Calculated properties

Ni3SO6 in R3, #146, -0.75% biaxial strain in the (0001) plane; LDA+U (remark: not the ground state); total magnetic moment per atom: 0.60 μB/atom
CaTiB4C4 in P4/m, #83; DFT-PBEsol; E_form: -0.24 eV/atom
D022 titanium trialuminide in I4/mmm, #139, at 1.5 GPa; DFT (LDA); calculated E_g: 0.00 eV; vs measured: TiAl3 (phase not stated) at ambient pressure: band gap 0 eV (metallic, no gap)
RuS2 in Pa-3, on the lattice of RuSe2; DFT-PBEsol; mean NN distance: 2.384 angstrom; average nearest-neighbor distance at the 4-coordinate S site: 2.440 angstrom
CoAg3 in R-3m, #166; EAM (force field); wavenumber of the lowest-lying optical phonon at the Brillouin zone centre (negative if imaginary): 57.78 1/cm
WSnSe4 in P-6m2, #187, -1.2% biaxial strain in the (0001) plane; rev-vdW-DF2; electronic density of states near the Fermi level (within about 0.2 eV): 0.369 states/eV per atom; ΔE vs. the undeformed cell: 2.873 meV atom⁻¹; average in-plane stress (tensile positive): -1.683 GPa
NbMoTe4 in Cm, #8; rVV10; cell volume per atom: 27.1 A^3/atom
GaAlSbBi in P3m1, -0.75% biaxial strain in the (0001) plane; WC; cell volume per atom: 29.9 A^3/atom
Rb2CuBiF6 in P4/mmm; DFT-PBE; E_form: -2.31 eV/atom
Cs3Sb in P63/mmc; r2SCAN+D4 (remark: doubtful); electronic density of states near the Fermi level (within about 0.2 eV): 0.141 states/eV per atom
BaSrNb2O6 in P4/mmm, #123, -0.75% biaxial strain in the (001) plane; DFT-PBEsol; cell length a: 4.020 angstrom; lattice parameter c: 8.139 angstrom; density ρ: 6.398 g/cm3; mean NN distance: 2.178 angstrom; shortest bond length from Nb to its first coordination sphere: 2.003 angstrom; maximum first-shell Nb–neighbour separation r_max: 2.067 angstrom
bcc elemental iron; DFT-PBE; cell volume per atom: 11.3 A^3/atom; vs measured: volume 11.73 Å³/atom (diffraction)
ZrW2N3 in I4/mmm, #139, on the lattice of ZrTi2N3; DFT-r2SCAN; electronic density of states near the Fermi level (within about 0.2 eV): 0.460 states/eV per atom
Cs6OCl4 in R-3c, #167, +2% biaxial strain in the (0001) plane; HSE06@PBE; calculated minimum direct band gap: 3.268 eV
Sc4YN5 in R-3m, #166; MACE-MPA-0 (machine-learned potential); cell volume per atom: 12.2 A^3/atom
Nb6CP5 in P2/m, #10; PET-OMat-S (machine-learned potential) (remark: without LO-TO splitting); top zone-centre optical mode: 606 1/cm